DFT results

formula  symmetry  case  theory  remark  calculated E_g (direct) [eV]  lab value
ZnMgSe2  R3m  (11-20) surface plane, slab thickness = 6.1 Å  PBE0@PBE  -  3.970  -
ZnMgO2  Pmn2_1  (100) surface plane, slab thickness = 8.3 Å  PBE+D3(BJ)  -  2.285  ZnMgO2 (alloy, P63mc): band gap 4.5 eV (film)
Bi2O2Se  I4/mmm  -  PBE+D3(BJ)  -  1.328  -
corundum-type Ga2O3  -  (0001) surface plane, slab thickness = 9.0 Å  HSE06@PBE  -  4.638  bulk Ga2O3 (corundum, R-3c): smallest direct gap 5.32 eV
PbMgO3  R3c  (11-20) surface plane, slab thickness = 5.4 Å  DFT-HSE06  -  2.086  -
hexagonal InN  -  -  DFT-HSE06  -  0.573  band gap 0.68 eV (300 K, direct)
CdSb-type ZnSb  -  (001) surface plane, slab thickness = 8.1 Å  DFT-PBEsol  -  0.499  -
BiSbSeTe2  Pm  -  PBE+D3  -  0.150  -
GaIn2PAs2  P3m1  (11-20) surface plane, slab thickness = 8.3 Å  DFT (LDA)  -  1.027  -
2H-WSSe  P6_3mc  ultrathin sheet, N = 3 layers  r²SCAN+D3(BJ)  -  0.585  WSSe (alloy, P63/mmc): optical gap 1.77 eV (1 layer, micro-photoluminescence peak)
NaGeI3  P21/m  sheet, 1 layer  PBE0@PBE  -  4.430  -
AgPS3  C2/m  -  HSE06@PBE  -  2.877  -
beta-GaSe  P63/mmc  -  PBE0@PBE  -  2.299  smallest direct gap 1.97 eV (powder, diffuse reflectance)
Na3Cl2Br  I4/mmm  (110) surface plane, slab thickness = 11.4 Å  DFT-PBEsol  -  4.687  -
AlBN2  P3m1  -  TPSS  -  5.164  -
CuPt-ordered AlGaAs2  R3m  (11-20) surface plane, slab thickness = 4.0 Å  HSE06@PBE  -  2.634  -
Al2In3P3As2  Cm  -  DFT-PBE  -  1.008  -
Hf3SnO8  Immm  (001) surface plane, slab thickness = 10.2 Å  DFT-PBE  -  1.817  -
Pb5S4Se  I4/mmm  -  DFT (LDA)  doubtful: the gap is so narrow that the bands may be crossed or inverted  0.028  -
MoSeTe  P-3m1  ultrathin sheet, N = 4 layers  vdW-DF-cx  -  1.238  -
Ga3PAs2  Imm2  (100) surface plane, slab thickness = 8.0 Å  PBE+D3  -  1.350  -
GeSi3  R3m  -  DFT-PBE  -  1.162  -
YBiO3  P3m1  (11-20) surface plane, slab thickness = 5.6 Å  HSE06@PBE  -  3.495  YBiO3 (defective fluorite-type cubic, Fm-3m): smallest direct gap 3.6 eV (film, spectroscopic ellipsometry and optical transmission)
wurtzite GaSb  P63mc  (10-10) surface, 14.9 Å film  DFT-r2SCAN  -  0.819  GaSb (P63mc): band gap 0.84 eV (nanostructure, monochromated valence EELS onset)